At the revTPSS level, TiZrHf$_2$O$_8$ (P$\bar{4}$2m) shows a calculated minimum direct band gap of 3.518 eV. According to MACE-MPA-0 (machine-learned potential), Bi2RuFeO6 (R3) (-0.8% uniaxial strain along [0001]) has an energy relative to the unstrained structure of 0.232 meV per atom and an applied uniaxial stress (σ > 0 for tension) of -0.733 GPa. According to rVV10, PtSnSe$_4$ (P$\bar{3}$m1) (-0.5% biaxial strain in the (0001) plane) has a unit-cell parameter a of 3.864 angstrom, a c lattice constant of 11.22 angstrom, a density of 7.207 g/cm³, an average nearest-neighbor distance of 2.674 angstrom, a shortest Pt–neighbor distance in the first coordination shell of 2.580 angstrom and a distance from Pt to its farthest first-shell neighbor of 2.580 angstrom. According to r2SCAN, PtHg2 (P4/mmm) (+3% uniaxial strain along [110]) has a wavenumber of the lowest-lying optical phonon at the Brillouin zone centre (negative if imaginary) of 49.34 cm-1. According to LDA, Co2RuSi (Fm-3m) has a formation energy of -0.06 eV per atom. According to r2SCAN, Ni$_5$Pt$_4$Fe$_2$Mn (Pmmm) has a magnetic moment of 1.31 Bohr magnetons per atom. According to PW91, AgMo (P$\bar{6}$m2) has a wavenumber of the lowest-lying optical phonon at the Brillouin zone centre (negative if imaginary) of 87.36 cm-1. According to rev-vdW-DF2, ReAsF (P-6m2) (remark: doubtful) has a wavenumber of the lowest-lying optical phonon at the Brillouin zone centre (negative if imaginary) of -293.2 cm-1. Experiment gives MnSe (P63mc) a volume of 24.70 Å³/atom (diffraction). At the PBE level, manganese monoselenide (R$\bar{3}$m) shows a mean atomic volume of 19.7 A^3/atom. At the revPBE+D3(BJ) level, Cd$_3$PAs (P3m1) (at 2 GPa) shows a D(E) averaged from about 0.2 eV below to about 0.2 eV above E$_F$ of 0.181 states/eV per atom. According to PBE+D3(BJ), TiSnS4 (C2/m) has a unit-cell parameter a of 12.68 angstrom, a b-axis lattice constant of 3.523 angstrom, a c lattice constant of 6.246 angstrom, a density of 3.989 g/cm³, an average nearest-neighbor distance of 2.467 angstrom and a β (conventional cell) of 118.4 °. At the HSE06 level, a 2D slab of MoWS$_4$ (+0.75% biaxial strain in its plane) shows a calculated E$_{gap}$ of 2.11 eV.